Computed values

V4In3 [#191] by DFT-HSE06 (remark: not the ground state; doubtful) => theoretical electronic band gap 0.00 eV
cubic BaSi2, +1.5% uniaxial strain parallel to [001] by evGW0@r2SCAN (remark: doubtful) => theoretical electronic band gap 0.28 eV; vs experimental value: unstrained BaSi2 (orthorhombic BaSi2 type, Pnma): band gap 1.3 eV (300 K, indirect)
Pb6S3SeTe2 [#12], [010]–[100] shear strain: +3.6% by DD-RSH-CAM => theoretical electronic band gap 0.59 eV
NaZr2N3 [#164] by optB88-vdW => theoretical electronic band gap 1.86 eV
Rb2NaGaI4 [#10] by HSE03 => theoretical electronic band gap 3.62 eV
Sr2Mg2PdPtSi4 [C222], +0.75% biaxial strain in the (100) plane by rVV10 => theoretical electronic band gap 0.00 eV
WMo [Fd-3m] by HSE03 => theoretical electronic band gap 0.00 eV
Ag4Al [Cmmm] by r2SCAN+D4+SOC => theoretical electronic band gap 0.00 eV
Rh2CuAl5 [Pm] by DFT-HSE06 => theoretical electronic band gap 0.00 eV
Sr6Cu2AuBi3 [#71] by HISS => theoretical electronic band gap 0.39 eV
CuScO2 [Pna21], on the lattice of CuGaO2 by B1WC => theoretical electronic band gap 2.51 eV; vs experimental value: unstrained CuScO2 (phase not stated): optical gap 3.3 eV
Ba2SrCaS4 [#10], +1.5% uniaxial strain parallel to [100] by DFT-HSE06 => theoretical electronic band gap 3.11 eV
Fe2PtPd [P4/mmm], +1.6% biaxial strain in the (001) plane by vdW-DF => theoretical electronic band gap 0.00 eV
delafossite AgAlO2 [#166], pressurized to 6 GPa by DFT-HSE06 => theoretical electronic band gap 2.97 eV; vs experimental value: AgAlO2 (3-layer polytype, R-3m) at ambient pressure: band gap 3.2 eV (powder, diffuse reflectance)
KAgAu2Se2 [C2/m] by DFT-r2SCAN => theoretical electronic band gap 1.47 eV
Pb3GeSi6 [#160], same cell size and shape as Sn3GeSi6 by SCAN+rVV10 => theoretical electronic band gap 0.00 eV
Pb7ZnTe8 [Pmmm] by DFT-HSE06 => theoretical electronic band gap 0.64 eV
MgIn2GeN4 [I-4], on the lattice of MgGa2GeN4 by AM05 => theoretical electronic band gap 1.67 eV
YTiRh2 [#123] by HSE12s => theoretical electronic band gap 0.00 eV
GeSi3C6 [#8] by r2SCAN+SOC => theoretical electronic band gap 0.00 eV
CdZnGa6 [#123] by DFT-HSE06 => theoretical electronic band gap 0.00 eV
InGa2N2As [#156] by HISS => theoretical electronic band gap 0.00 eV
cubic BaF2, (110) biaxial strain, ε = +0.8% by DD-PBE0 => theoretical electronic band gap 11.36 eV; vs experimental value: unstrained BaF2 (Fm-3m): band gap 10.5 eV
SrTaO3 [Imma] by r2SCAN+rVV10 => theoretical electronic band gap 0.00 eV